DFT results

## Th3As4 (R-3m)
PBEsol results
heat of formation: -1.04 eV per atom

## SnGe3O8 (Immm)
PBEsol results
minimum optical phonon frequency ω_min at the Γ point (imaginary modes negative): 122.7 1/cm
direction-averaged lattice contribution to the thermal conductivity at 300 K: 20.34 W/m·K
average κL at 300 K (isotopically pure): 21.08 W/m·K

## Ba2MgInAu4Zn4 (C2/m)
MACE-MPA-0 (machine-learned potential) results
G_Hill: 19.77 GPa
Young's modulus (Voigt–Reuss–Hill average): 52.13 GPa
highest zone-center phonon frequency of the computed cell: 187.9 1/cm
ΔE_mix vs. P-3m1 BaMgAu2Zn2 and P-3m1 BaInAu2Zn2: -0.416 meV/atom
νH: 0.319
polycrystalline longitudinal sound velocity: 2.925 km s⁻¹

## HgMg2SSe2 (P3m1)
RPA@r2SCAN results
heat of formation: -1.14 eV per atom

## YGaH6 (R-3m), with the lattice vectors of YRhH6
rSCAN results
DOS within ~0.2 eV of EF: 0.067 states/eV per atom

## zircon lutetium orthovanadate, (001) in-plane biaxial strain of +2.4%
SevenNet-0+D3(BJ) (machine-learned potential) results
minimum optical phonon frequency ω_min at the Γ point (imaginary modes negative): 88.75 1/cm

## Sr3V2O6 (I4/mmm)
HSE06 results
largest atomic spin magnetic moment: 1.587 Bohr magnetons

## Ga3PO7 (R3m)
LDA results
atomic volume: 10.9 Å³ per atom
measured: volume = 10.98 Å³/atom (293 K, diffraction)

## 3R graphite (carbon)
r2SCAN+rVV10 results
minimum optical phonon frequency ω_min at the Γ point (imaginary modes negative): 877.3 1/cm

## Li4Sr3SnGeN6 (Cm)
r2SCAN results
calculated VBM–CBM gap: 2.34 eV

## Y2ZnAl (Fm-3m)
HSE06 results
remark: doubtful: it includes the strain energy of another functional's geometry
heat of formation: -0.47 eV per atom

## Fr2NbOF5 (I4mm), under uniaxial strain of -4.5% in the [100] direction
PBEsol results
minimum optical phonon frequency ω_min at the Γ point (imaginary modes negative): 16.16 1/cm
relative permittivity εr (electronic contribution, averaged over directions): 2.372
long-wavelength index of refraction (isotropic average): 1.540

## Zn5S4Se (R3m)
Stillinger-Weber (force field) results
atomic volume: 20.4 Å³ per atom

## SnGeO4 (Pmmm)
SG4 results
calculated smallest valence-to-conduction band gap at the same k-point: 0.741 eV

## MgAsO3 (R-3)
PBEsol results
calculated smallest valence-to-conduction band gap at the same k-point: 2.211 eV

## Li2LaBiSe4 (P2/m)
PBEsol results
hole effective mass (harmonic mean over directions): 0.323 m_e
G_Hill: 21.89 GPa
Young's modulus (Voigt–Reuss–Hill average): 55.66 GPa
νH: 0.272
polycrystalline longitudinal sound velocity: 3.461 km s⁻¹
aggregate shear-wave velocity VS: 1.938 km s⁻¹

## Al3B2P4Sb (R3m)
r2SCAN results
minimum optical phonon frequency ω_min at the Γ point (imaginary modes negative): 44.03 1/cm

## Nb2In (I4/mmm)
MS-PBEl results
atomic volume: 19.2 Å³ per atom

## RbK2Cu3Cl6 (C2/m)
r2SCAN results
electron band mass: 0.64 m_e

## titanium dioxide (Pmmn)
RS-DDH results
calculated smallest valence-to-conduction band gap at the same k-point: 4.948 eV
measured: TiO2 (anatase, I41/amd): smallest direct gap = 3.5 eV

## MgTiRhIn (F-43m)
r2SCAN results
heat of formation: -0.46 eV per atom

## Al4PAs3 (P-4m2)
r2SCAN+D3(BJ) results
electron band mass: 0.31 m_e

## In3AlP4 (R3m), +1.5% shear strain between [11-20] and [0001]
MACE-MPA-0 (machine-learned potential) results
elastic strain energy: 0.477 meV/atom
stress in shear: 0.406 GPa

## B2NP (P-4m2), (110) in-plane biaxial strain of +2.4%
LDA results
atomic volume: 8.6 Å³ per atom

## half-Heusler TiIrAs
PBEsol results
minimum optical phonon frequency ω_min at the Γ point (imaginary modes negative): 204.9 1/cm
optical birefringence (extraordinary minus ordinary): 0.000

## IrIn6 (P4/mmm), (110) in-plane biaxial strain of -1.5%
HSE06 results
DOS within ~0.2 eV of EF: 0.419 states/eV per atom
elastic strain energy: 2.914 meV/atom
mean in-plane stress σ∥ (positive = tensile): -1.496 GPa

## Cu2CdSnSeTe3 (Cm), under uniaxial strain of +3% in the [010] direction
PBEsol results
remark: without LO-TO splitting
highest optical phonon frequency at Γ: 200 1/cm

## Ca3GeN3 (R-3)
r2SCAN results
lattice constant a: 9.176 Å
unit-cell edge length c: 9.289 Å
mass density: 3.455 g/cm³
mean nearest-neighbour (NN) spacing: 2.114 Å
measured: a = 9.208, c = 9.268 Å (powder X-ray diffraction)

## GeSc4STe6 (P-3m1)
rVV10 results
atomic volume: 28.6 Å³ per atom

## MgZn2F6 (P-31m)
rev-vdW-DF2 results
atomic volume: 11.6 Å³ per atom

## LaNiO2 (P4/mmm), (001) in-plane biaxial strain of -1.6%
HSEsol results
calculated VBM–CBM gap: 0.00 eV

## face-centered cubic platinum, under uniaxial strain of +2% in the [111] direction
PBEsol results
DOS within ~0.2 eV of EF: 1.775 states/eV per atom
Fermi-surface average of vF: 4.294 10⁵ m/s
Drude ħω_p (rms average over x, y and z): 8.916 eV
basal-plane Drude plasma energy ħω_p: 9.122 eV
intraband plasma energy for polarisation parallel to the c axis: 8.489 eV
directionally averaged resistivity–mean free path product: 3.479 10⁻¹⁶ Ω m²
measured: unstrained Pt (Fm-3m): plasma energy = 5.15 eV (Drude fit by eye to infrared optical constants), plasma energy = 5.1 eV; unstrained Pt (fcc, Fm-3m): plasma energy = 5.15 eV (optical)